Calculated properties

When KAu3S2 (space group R-3m) is calculated with HSE06, the calculated energy band gap is 1.97 eV. We ran r2SCAN on Mn4FePt5 (space group P4/m) and found that its calculated energy band gap is 0.00 eV. We ran HSE06 on paraelectric SbSI and found that its calculated energy band gap is 2.29 eV. Measurements on it find a band gap of 1.9 eV (powder, room-temperature diffuse reflectance). When BaPbSiO3(SeO3) (space group P1) is calculated with an optimally tuned hybrid with spin-orbit coupling, the calculated energy band gap is 5.75 eV. We ran HSE06 on RbNbF6 (space group Fm-3m) and found that its calculated energy band gap is 7.90 eV. We ran HSE06 on Sr3SCl4 (space group P3m1) and found that its calculated energy band gap is 5.02 eV. We ran r2SCAN on V4FeIrSi2 (space group Pm) and found that its calculated energy band gap is 0.00 eV. When NdAgTe2 (space group P-3m1) is calculated with r2SCAN (remark: 4f levels left out), the calculated energy band gap is 0.75 eV. We ran TASK on HgSc2Se4 (space group Fd-3m) and found that its calculated energy band gap is 0.39 eV. We ran HSE06 on CuSi2BN4 (space group I-42m) and found that its calculated energy band gap is 3.67 eV. We ran r2SCAN on LuPdP (space group P-62m) and found that its calculated energy band gap is 0.00 eV. We ran HSE06 on PbBiO2I (space group C2/m) and found that its calculated energy band gap is 3.02 eV. When PbBiO2I (alloy, I4/mmm) is measured, the band gap is 2.39 eV (optical absorption edge). We ran HSE06 on InCl (space group R3m) and found that its calculated energy band gap is 1.65 eV. When Sr2TiMoO6 (space group I4/m) is calculated with r2SCANh, the calculated energy band gap is 0.00 eV. We ran r2SCAN on L10 PdZn (space group P4/mmm) and found that its calculated energy band gap is 0.00 eV. We ran PBE+U on Na2CoF6 (space group P42/mnm) and found that its calculated energy band gap is 1.89 eV. When RbLiWO4 (space group I-4) is calculated with HSE06, the calculated energy band gap is 6.37 eV. When KRh2B2 (space group Fddd) is calculated with r2SCAN, the calculated energy band gap is 0.00 eV. When Cu2CrO4 (space group I4_1/amd) is calculated with PBE, the calculated energy band gap is 0.56 eV. We ran HSE06 on Zr2IBr3 (space group Pm) and found that its calculated energy band gap is 0.13 eV. We ran HSE06 on K2OsO4 (space group P-62m) and found that its calculated energy band gap is 2.50 eV. We ran r2SCAN on NaBS2O8 (space group P1) and found that its calculated energy band gap is 7.09 eV. We ran r2SCAN on TiO2 (space group C2/m) and found that its calculated energy band gap is 2.92 eV. Experiment gives TiO2 (phase not stated) a band gap of 3.1 eV (298 K). When SbAsO4 (space group P2_1/m) is calculated with HSE06, the calculated energy band gap is 4.79 eV. We ran r2SCAN+rVV10 on K2NaGaP2 (space group Ibam) and found that its calculated energy band gap is 1.82 eV. When KAuCl3 (space group C2/m) is calculated with HSE06, the calculated energy band gap is 1.36 eV. When hexagonal YSF is calculated with HSE06, the calculated energy band gap is 3.59 eV. We ran r2SCAN on WNiB (space group Pnma) and found that its calculated energy band gap is 0.00 eV. When NaCuSe (space group P4/nmm) is calculated with HSE06, the calculated energy band gap is 1.22 eV. When Cs2YSb2 (space group Immm) is calculated with HSE06, the calculated energy band gap is 0.57 eV. When malayaite (CaSnSiO5) is calculated with r2SCANh, the calculated energy band gap is 5.24 eV. We ran r2SCAN+rVV10 on PdSi2Se5 (space group Cm) and found that its calculated energy band gap is 1.07 eV.